DFT results

orthorhombic SrInGaO₄ [Imma] / DFT-r2SCAN / ΔHf -2.2 eV/atom
monoclinic FePd₂Ni [P2/m] / RPA@PBEsol (remark: doubtful: it includes the strain energy of another functional's geometry) / ΔHf -0.1 eV/atom
orthorhombic ordered InTe₀.₅Se₀.₅ [Fmmm], ε_biax = -1.5% in the (010) plane / DFT-PBEsol / average volume per atom 28 Å³ per atom
B20 CoGe [P213], +0.75% biaxial strain in the (111) plane / optPBE-vdW / average volume per atom 13 Å³ per atom
GeTe2 [I4/mcm] / DFT (LDA) / average volume per atom 27 Å³ per atom
monoclinic TaNbVO₆ [Cm], 120° magnetic spiral / DFT-HSE06 / total magnetic moment per atom 0.0 μB per atom
Ru3Cu [Pmm2] / DFT-PBEsol (remark: without LO-TO splitting) / highest Γ-point phonon frequency 257 cm⁻¹
tetragonal NaCa₂AlSe₄ [I4̄2m] / DFT-HSE06 / theoretical minimum direct energy gap 3.478 eV
trigonal Mo₂SSe₂Te [P3m1], ε_biax = +2% in the (0001) plane / HSE03 / theoretical minimum direct energy gap 0.644 eV
monoclinic ThSnTe₃ [P2₁/m] / DFT-HSE06 / ΔHf -1.0 eV/atom
orthorhombic LaTiO3 [Pnma] / DFT-r2SCAN / unit-cell parameter a 5.612 Å / lattice constant b 7.892 Å / c-axis lattice parameter 5.561 Å / volumetric mass density 6.332 g/cm3 / avg. NN distance rNN 2.102 Å / shortest O–neighbor distance in the first coordination shell 2.006 Å; vs measured: a = 5.619, b = 7.916, c = 5.637 Å (290 K, X-ray diffraction, on the paper's own axes)
tetragonal InPb₂ [I4/mmm] / DFT-r2SCAN / average volume per atom 30 Å³ per atom